monoclinic In2Zr2Se3S3 [#6], biaxially strained by +3% in the (001) plane | r2SCAN meta-GGA | DOS within ~0.2 eV of EF 0.667 states/eV per atom | strain energy per atom 8.023 meV atom⁻¹ | average in-plane stress (tensile positive) 1.077 GPa
Zr2Ru3NiSi2Ge [Amm2] | WC | DOS within ~0.2 eV of EF 0.641 states/eV per atom
Ti3Si4C7 [R3m], at 1.5 GPa | r2SCAN meta-GGA | median energy of optical transitions 4.301 eV
tetragonal Hf3Cr2C2N3 [#107] | r2SCAN meta-GGA | V/N 11.0 Å³ per atom
CsNa2As [R3m] | PBEsol+D3 | E_f -0.34 eV atom⁻¹
monoclinic Mg2Pt10As3P [#5] | GGA-PBEsol | V/N 16.1 Å³ per atom
orthorhombic ScBiO4 [#65] | GGA-PBEsol | electron effective mass 0.22 mₑ
TaNb2Ni2Al7 [Cm], +3% uniaxial strain along [010] | BEEF-vdW | calculated Eg 0.00 eV
monoclinic AgHg2InS4 [#8] | PET-MAD-S 1.6 (machine-learned potential) | E_f -0.39 eV atom⁻¹
tetragonal Mn2GeSe4 [#121], [001] axis strained uniaxially by -1.6% | GGA-PBEsol | tension-positive uniaxial stress -0.319 GPa
cubic TiFe4In [#216] | DFT-LDA (remark: doubtful) | E_f -0.22 eV atom⁻¹
Cu2CdGeS4 [Aem2] | PET-MAD-S 1.6 (machine-learned potential) | V/N 19.8 Å³ per atom [lab value: Cu2CdGeS4 (Pmn21): volume = 19.85 Å³/atom (diffraction)]
SrAlO3 [Pm-3m] | r2SCAN meta-GGA | V/N 10.9 Å³ per atom
monoclinic ordered Rb0.5Na0.5O3 [#12] | GGA-PBEsol | V/N 15.1 Å³ per atom
tetragonal Sb3Cl14Br [#87] | GGA-PBEsol (remark: doubtful) | harmonic average of the effective mass of holes over crystal directions 4.487 mₑ
monoclinic Y3ScPt4Ag4 [#8], [100] axis strained uniaxially by +2.4% | GGA-PBEsol | V/N 19.3 Å³ per atom
tetragonal BaMnAs [#129], under 4.5 GPa pressure | DFT-LDA | DOS within ~0.2 eV of EF 0.557 states/eV per atom | spin polarisation near the Fermi level -32.10 % | maximum local spin moment 1.738 μB
rhombohedral NiCr2SnO6 [#146], biaxially strained by +1.5% in the (11-20) plane | HSE06 hybrid DFT | magnetic moment per atom 0.40 μB per atom
triclinic CdBiAsO5 [#2], biaxially strained by -1.5% in the (001) plane | GGA-PBEsol | electron effective mass 1.00 mₑ
tetragonal Ca2CoOsO6 [#87] | BEEF-vdW | DOS within ~0.2 eV of EF 0.720 states/eV per atom | spin polarisation near the Fermi level -6.76 % | maximum local spin moment 2.515 μB
trigonal Sn2TiSe3Te3 [#156] | r2SCAN+rVV10 | V/N 27.9 Å³ per atom
monoclinic CZTS (Cu2ZnSnS4) [#6] | r2SCAN meta-GGA | calculated density 4.583 g/cm³ | mean nearest-neighbour distance 2.306 Å [lab value: Cu2ZnSnS4 (kesterite, I-4): density = 4.547 g/cm³ (powder, X-ray density, X-ray diffraction)]
orthorhombic Hg3PbS2Se2 [#35] | HSE06 hybrid DFT (remark: doubtful: it relaxed to a cell whose proportions differ from the given one's by over 8%) | calculated Eg 1.11 eV
C5H8O3S2 [P21/c], at 1 GPa | HSE06+D3 | V/N 10.2 Å³ per atom [lab value: C5H8O3S2 (P21/c) at ambient pressure: volume = 11.37 Å³/atom (150 K, diffraction)]